Computed values

Hf3Zr4Sn [Pmm2], +4.5% uniaxial strain along [001], other dimensions held | DFT-PBE | nearest-neighbor distance averaged over all atoms: 3.160 Å | shortest center-to-vertex distance in the Hf coordination polyhedron: 3.148 Å | longest center-to-vertex distance in the Hf coordination polyhedron: 3.363 Å
AlMnLa2O6 [R-3] | DFT-r2SCAN | D(E) averaged from about 0.2 eV below to about 0.2 eV above EF: 0.301 states/eV per atom | spin polarisation of the electronic states near the Fermi level: 100 % | maximum spin magnetic moment on a single atom: 3.713 μ_B
SnZr2Sr3O9 [P4/mmm], at 4 GPa | DFT-r2SCAN | lattice parameter a: 4.099 Å | c lattice constant: 12.24 Å | volumetric mass density: 5.717 g cm⁻³ | nearest-neighbor distance averaged over all atoms: 2.204 Å | mean distance d_avg of the 12 nearest atoms from the Sr site: 2.894 Å
BaSrTi2O6 [P4/mmm] | DFT-PBE | calculated band gap: 1.79 eV [measured: Ba0.5Sr0.5TiO3 (alloy, Pm-3m): optical gap = 3.96 eV (film)]
HfGeO4 [Cmmm] | SevenNet-l3i5 (machine-learned potential) | bulk modulus: 210 GPa [measured: HfGeO4 (I41/a): bulk modulus = 242 GPa (high-pressure angle-dispersive powder X-ray diffraction)]
HfCl4 [P2/c] | DFT-PBE (remark: doubtful) | me*: 3.24 m_0
NaMo6Se8 [R-3], at 2 GPa | PET-OMat-S (machine-learned potential) | volume: 20.5 A^3/atom [measured: NaMo6Se8 (R-3) at ambient pressure: volume = 20.66 Å³/atom (300 K, diffraction)]
Ge2Sb2O5 [P-3m1] | PW91 | D(E) averaged from about 0.2 eV below to about 0.2 eV above EF: 0.095 states/eV per atom
AuLa [Cmcm], +1% biaxial strain in (001), no Poisson relaxation | DFT-r2SCAN | wavenumber of the lowest-lying optical phonon at the Brillouin zone centre (negative if imaginary): 58.34 cm⁻¹
Al4Ga3As7 [R3m], R3m chemical order, 43% hetero-pairs | GFN1-xTB (tight binding) | energy difference ΔE with respect to the R3m arrangement having 29% dissimilar-atom pairs: -6.928 meV atom⁻¹
GaIn6Te6Se [R3m] | DFT-PBEsol | calculated band gap: 0.00 eV
Al2Mo [P4/mmm], (001) plane strained biaxially by +1.5% | DFT-r2SCAN | wavenumber of the lowest-lying optical phonon at the Brillouin zone centre (negative if imaginary): 162.2 cm⁻¹